Simulation summary

| formula | space group | case | functional | calculated band gap [eV] | experiment |
|---|---|---|---|---|---|
| TiNbRu2 intermetallic | P4/mmm | (110) facet, slab thickness = 4.3 Å | GAM | 0.00 | - |
| potassium sodium phosphide (KNa2P) | Pmmn | - | DFT-HSE06 | 0.86 | - |
| RbKCs2Te4Se2 | Cm | - | DFT (LDA) | 0.40 | - |
| cesium calcium iodide (CsCaI3) | R-3c | (10-10) facet, slab thickness = 10.0 Å | DFT-HSE06 | 4.79 | - |
| calcium rhodium gallium germanide (CaRh2GaGe) | I4mm | (100) facet, slab thickness = 4.2 Å | DFT-PBEsol | 0.00 | - |
| Y2Mo2Ge2C | C2/m | (100) surface, 13.7 Å film | DFT-r2SCAN | 0.00 | - |
| zirconium titanium nitride (ZrTi3N2) | Amm2 | (010) facet, slab thickness = 6.9 Å | r2SCAN+SOC | 0.00 | - |
| InSbS | Cm | - | r2SCAN+D3(BJ) | 0.99 | - |
| ZrPt6Zn5 intermetallic | Cmmm | (010) facet, slab thickness = 18.0 Å | DFT-HSE06 | 0.00 | - |
| AlGa5N3Sb3 | Cm | - | DFT-HSE06 | 0.40 | - |
| cerium silicide (CeSi2) | I41/amd | (110) facet, slab thickness = 8.6 Å | DFT-PBEsol | 0.00 | bulk CeSi2 (I41/amd): band gap = 0 eV (a metal, no gap) |
| Zn2SnSeS3 | Cm | - | DFT-HSE06 | 2.05 | - |